* Br6Rb2Se in Fm-3m, on the lattice of K2SeBr6: HSE06@PBE calculated band gap 2.3 eV
* ordered Mo0.5W0.5S2 in P-6m2: DFT (LDA) calculated band gap 0.8 eV; vs observed: Mo0.5W0.5S2 (alloy, P63/mmc): band gap 1.4 eV (photoluminescence at ambient conditions)
* Hf2Si2PI in P4mm: HSE06+D3(BJ)-ATM calculated band gap 0.0 eV
* wurtzite copper iodide, +1.6% uniaxial strain along [0001]: GFN1-xTB (tight binding) calculated band gap 2.7 eV; vs observed: unstrained CuI (F-43m): band gap 2.95 eV